| Crystal | Space group | Case | Theory | Remark | Result | experimental value |
|---|---|---|---|---|---|---|
| tetragonal AlRu₃Ta₂ | P4/mmm | (101) facet, thickness t = 11.8 Å | r2SCAN+SOC | - | work function 3.74 eV | - |
| monoclinic Mo₂AsP₂ | Cm | - | PET-OMat-S (machine-learned potential) | - | bulk modulus 117 GPa | - |
| Zn8AlGa | C2/m | - | PET-OMAD-S (machine-learned potential) | - | volume 14.7 Å³ per atom | - |
| monoclinic Sn₃TiS₄Se₄ | Pm | v_S× (site 1 of 4), relative to the pure elements, supercell of 24 atoms | rVV10 | - | formation energy 1.31 eV | - |
| 15R-SiC | R3m | Te substituting for Si (site 4 of 5), 1 in 35 | PBEsol | - | substitution energy 6.87 eV | - |
| PdTe2 | P-3m1 | Fe substituting for Pd, 1 in 9 | PBEsol | - | density of states within about 0.4 eV of the Fermi level 0.460 states/eV per atom | - |
| hexagonal Zr₂Hf | P6/mmm | Zr_Hf×, 36-atom supercell | optB88-vdW | - | density of states within about 0.4 eV of the Fermi level 0.932 states/eV per atom | - |
| ZrSSe | Pnma | (010) surface, 3.8 Å film | TASK | - | calculated band gap 2.36 eV | ZrSSe (P-3m1): band gap 1.46 eV (single crystal, n-type, approximate) |
| Ni₂Fe₇ | - | (0001)-oriented slab, ~7 Å thick ({111} of the parent cubic lattice), outermost Fe replaced by Mn | HSE06 | - | density of states within about 0.2 eV of the Fermi level 0.274 states/eV per atom; spin polarisation near the Fermi level -15.59 %; largest spin moment on one atom 4.363 μB | - |
| Cu2CdGeTe4 | I-42m | Se substituting for Cd, 1 in 4 | HSE06 | doubtful: it includes the strain energy of another functional's geometry | substitution energy 2.25 eV | - |
| orthorhombic ScGe | Pnma | - | HISS | - | density of states within about 0.4 eV of the Fermi level 0.339 states/eV per atom | - |
| CsAu2P | Cmcm | - | r²SCAN | doubtful | electron effective mass 0.23 electron masses | - |
| orthorhombic AgAu₂ | Pnma | Au_Ag×, 24-atom supercell | HSE06 | - | density of states within about 0.4 eV of the Fermi level 0.217 states/eV per atom | - |
| rhombohedral MnLi₂TeO₆ | R3 | - | r²SCAN | - | lattice constant a 4.980 Å; lattice constant c 13.09 Å | - |
| NiWO4 | P2/c | Sb substituting for W, 25% Sb | r2SCAN+rVV10 | not the ground state | calculated widest gap near the Fermi level 1.104 eV; calculated gap between filled and empty levels 0.000 eV | NiWO4 (P2/c): optical gap 3.0 eV (from a Tauc plot that assumes an indirect gap, at room temperature, by optical absorption, on a platelet of compacted powder) |
| tetragonal Ru₂SrGeAs | I4mm | v_As×, relative to the pure elements, supercell of 25 atoms | rev-vdW-DF2 | doubtful: it includes the strain energy of another functional's geometry | formation energy 4.05 eV | - |
| monoclinic NiFe₅Hf₆ | C2/m | - | EV93 | - | density of states within about 0.4 eV of the Fermi level 0.646 states/eV per atom | - |
| tetragonal RhRb₅SeO₂ | P4/mmm | v_Rb× (13-fold site), relative to the pure elements, supercell of 36 atoms | PBEsol | - | formation energy 1.42 eV | - |
| hexagonal InAuY | P-62m | (10-10) facet, thickness t = 19.8 Å | r²SCAN | - | mean distance to the nearest neighbour 2.903 Å; distance between the film's outermost nuclei 18.32 Å; shortest distance between two atoms 2.818 Å | - |
| hexagonal U₃O₈ | P-62m | Hf_U, 16.7% Hf doping | HISS | - | calculated gap between filled and empty levels 4.399 eV; net spin moment of the cell 2 μB; largest spin moment on one atom 0.832 μB | - |
| tetragonal RuSc₂Mg₃ | P4/mmm | Cd_Mg (next to 12 Mg), 1-in-27 replacement | HSE06 | - | density of states within about 0.4 eV of the Fermi level 0.342 states/eV per atom | - |
| Ru₂MoHf₃ | - | (110)-oriented slab, roughly 11 angstroms thick | HSE06 | - | density of states within about 0.2 eV of the Fermi level 0.651 states/eV per atom | - |
| triclinic Co₃CrTe₄Br₄ | P1 | - | rVV10 | doubtful: the gap is so narrow that the bands may be inverted | hole mass (harmonic mean over directions) 2.072 m_e | - |
| hexagonal Fe₃CrNb₂ | P6₃/mmc | - | BEEF-vdW | - | calculated band gap 0.00 eV | - |
| monoclinic Ba₆NO₃F₂ | C2/m | Cs_Ba (site 2 of 2), 1-in-18 replacement | r²SCAN | - | lattice constant a 6.861 Å; lattice constant b 11.91 Å; lattice constant c 6.870 Å; mean distance from the doped site to its 6 nearest neighbours 3.035 Å; change in volume per atom 1.404 % | - |
| hexagonal NiTiC | P-62m | B_C (next to 3 Ni and 6 Ti), 1-in-9 replacement | r²SCAN | - | lattice constant a 5.646 Å; lattice constant c 3.177 Å; mean distance from the doped site to its 9 nearest neighbours 2.283 Å; change in volume per atom 0.870 % | - |
| orthorhombic Sn₂Cu₂Pd₃Ni | Pmmm | - | MACE-MPA-0 (machine-learned potential) | - | transverse speed of sound in a polycrystal 2.149 km/s; elastic Debye temperature 289.4 K | - |
| fergusonite NbLaO₄ | - | Ta_La, 1-in-4 replacement | HSE06 | - | calculated widest gap near the Fermi level 3.064 eV; calculated gap between filled and empty levels 1.012 eV; net spin moment of the cell 2 μB; largest spin moment on one atom 0.541 μB | NbLaO4 (C2/c): optical gap 4.35 eV (from a fit that allows for excitons, at an unstated temperature, by diffuse reflectance, on a powder) |
| orthorhombic Rh₅Ti | Cmmm | - | WC | - | density of states within about 0.2 eV of the Fermi level 1.093 states/eV per atom | - |
| WSi2O6 | C2/c | - | r2SCAN+rVV10 | doubtful: it includes the strain energy of another functional's geometry | formation energy -2.64 eV per atom | - |
| tetragonal PdHf₂Si₂ | P4/mbm | - | PBEsol | - | density of states within about 0.4 eV of the Fermi level 0.348 states/eV per atom | - |
| trigonal ordered Cs₀.₅K₀.₅NaTe | P-3m1 | (10-10) facet, thickness t = 18.5 Å | PBEsol | - | surface energy 0.50 J/m² | - |